{"compound": "Bi3Se4", "space_group": "R-3m, no. 166", "system": "sheet, 2L", "method": "LDA (VWN)", "mean density of states in a window of roughly ±0.2 eV centred on EF [states/eV per atom]": 0.356}
{"compound": "CuSnO2", "space_group": "P4mm, no. 99", "system": "sheet, layer number N = 1", "method": "PBE+D3(BJ)", "remark": "doubtful", "mean density of states in a window of roughly ±0.2 eV centred on EF [states/eV per atom]": 0.240}
{"compound": "ordered NiGe0.5Si0.5", "space_group": "P2_1, no. 4", "system": "(100) surface, 13.6 Å slab", "method": "r²SCAN", "mean density of states in a window of roughly ±0.2 eV centred on EF [states/eV per atom]": 0.356}
{"compound": "B2 LuAu", "system": "(110) surface, 15.0 Å slab", "method": "WC", "mean density of states in a window of roughly ±0.2 eV centred on EF [states/eV per atom]": 0.621}
{"compound": "fluorite-type CoSi2", "space_group": "Fm-3m", "method": "WC", "mean density of states in a window of roughly ±0.2 eV centred on EF [states/eV per atom]": 0.339, "Fermi-surface average of vF [10⁵ m/s]": 7.523}
{"compound": "tetragonal rutile VO2", "system": "(001) surface, 7.0 Å slab", "method": "GGA-PBEsol", "mean density of states in a window of roughly ±0.2 eV centred on EF [states/eV per atom]": 0.473, "spin polarisation in the vicinity of the Fermi level [%]": 81.02, "largest local magnetic moment (spin contribution) [μ_B]": 0.913}
{"compound": "Ni", "space_group": "Fm-3m, no. 225", "system": "(111) surface, 9.9 Å slab", "method": "GGA-PBEsol", "mean density of states in a window of roughly ±0.2 eV centred on EF [states/eV per atom]": 1.666, "spin polarisation in the vicinity of the Fermi level [%]": -80.57, "largest local magnetic moment (spin contribution) [μ_B]": 0.681}
{"compound": "TiSi", "space_group": "Cmmm, no. 65", "system": "(010) surface, 8.4 Å slab", "method": "WC", "mean density of states in a window of roughly ±0.2 eV centred on EF [states/eV per atom]": 0.876}
{"compound": "TiS", "space_group": "P-6m2, no. 187", "system": "(11-20) surface, 4.9 Å slab", "method": "BLYP", "mean density of states in a window of roughly ±0.2 eV centred on EF [states/eV per atom]": 1.058}
{"compound": "YMoSe3", "space_group": "P3m1, no. 156", "system": "sheet, layer number N = 1", "method": "DFT-LDA", "mean density of states in a window of roughly ±0.2 eV centred on EF [states/eV per atom]": 0.593, "spin polarisation in the vicinity of the Fermi level [%]": 2.64, "largest local magnetic moment (spin contribution) [μ_B]": 0.877}
{"compound": "VAu4", "space_group": "I4/m, no. 87", "expt.": "ordered moment 1 μB (for V, pulsed-field magnetization)", "method": "rSCAN", "mean density of states in a window of roughly ±0.2 eV centred on EF [states/eV per atom]": 0.599, "spin polarisation in the vicinity of the Fermi level [%]": 50.30, "largest local magnetic moment (spin contribution) [μ_B]": 2.098}
{"compound": "bcc Nb", "system": "(110) surface, 7.0 Å slab", "method": "r²SCAN", "mean density of states in a window of roughly ±0.2 eV centred on EF [states/eV per atom]": 1.308}
{"compound": "D022 Ni3Nb", "system": "(100) surface, 5.5 Å slab", "method": "r²SCAN", "mean density of states in a window of roughly ±0.2 eV centred on EF [states/eV per atom]": 1.160}
{"compound": "HfTaNbC3", "space_group": "I4mm", "method": "GGA-PBE", "mean density of states in a window of roughly ±0.2 eV centred on EF [states/eV per atom]": 0.320, "Hill shear modulus [GPa]": 204.8, "Hill Young's modulus EH [GPa]": 496.6, "elastic modulus C11 [GPa]": 543.8, "elastic modulus C12 [GPa]": 203.3, "elastic modulus C13 [GPa]": 115.3}
{"compound": "TiNi2Al3", "space_group": "P-3m1, no. 164", "method": "GGA-PBE", "mean density of states in a window of roughly ±0.2 eV centred on EF [states/eV per atom]": 0.825}
{"compound": "RhCo", "space_group": "C2/m, no. 12", "system": "(001) surface, 7.9 Å slab", "method": "r²SCAN", "mean density of states in a window of roughly ±0.2 eV centred on EF [states/eV per atom]": 1.093, "spin polarisation in the vicinity of the Fermi level [%]": -48.51, "largest local magnetic moment (spin contribution) [μ_B]": 2.195}
{"compound": "TiNbO4", "space_group": "Cmmm, no. 65", "system": "(100) surface, 6.7 Å slab", "method": "GGA-PBE", "remark": "doubtful: the average over energy may be far from the value at the Fermi level itself, and can even change the other way", "mean density of states in a window of roughly ±0.2 eV centred on EF [states/eV per atom]": 0.494}
{"compound": "TiNbCN", "space_group": "R3m, no. 160", "method": "r²SCAN", "mean density of states in a window of roughly ±0.2 eV centred on EF [states/eV per atom]": 0.335, "Fermi-surface average of vF [10⁵ m/s]": 6.461}
{"compound": "CuAl4", "space_group": "Immm, no. 71", "system": "(001) surface, 7.0 Å slab", "method": "revPBE", "mean density of states in a window of roughly ±0.2 eV centred on EF [states/eV per atom]": 0.430}
{"compound": "TaB", "space_group": "Fm-3m", "system": "(001) surface, 11.5 Å film", "method": "PBE+SOC", "mean density of states in a window of roughly ±0.2 eV centred on EF [states/eV per atom]": 0.235}
{"compound": "RhPb2", "space_group": "I4/mcm", "system": "(101) surface, 8.8 Å film", "method": "RPBE", "mean density of states in a window of roughly ±0.2 eV centred on EF [states/eV per atom]": 0.574}
{"compound": "1T-PtTe2", "system": "(10-10) surface, 14.0 Å slab", "method": "DFT-LDA", "mean density of states in a window of roughly ±0.2 eV centred on EF [states/eV per atom]": 0.398}
{"compound": "Zr3RhCu2", "space_group": "Cmmm, no. 65", "system": "(100) surface, 4.5 Å slab", "method": "GGA-PBE", "mean density of states in a window of roughly ±0.2 eV centred on EF [states/eV per atom]": 1.390}
{"compound": "VFe2Co", "space_group": "P4/mmm, no. 123", "method": "PW91", "remark": "doubtful", "mean density of states in a window of roughly ±0.2 eV centred on EF [states/eV per atom]": 0.994, "Fermi-surface average of vF [10⁵ m/s]": 2.287, "spin polarisation in the vicinity of the Fermi level [%]": -54.29, "largest local magnetic moment (spin contribution) [μ_B]": 1.982}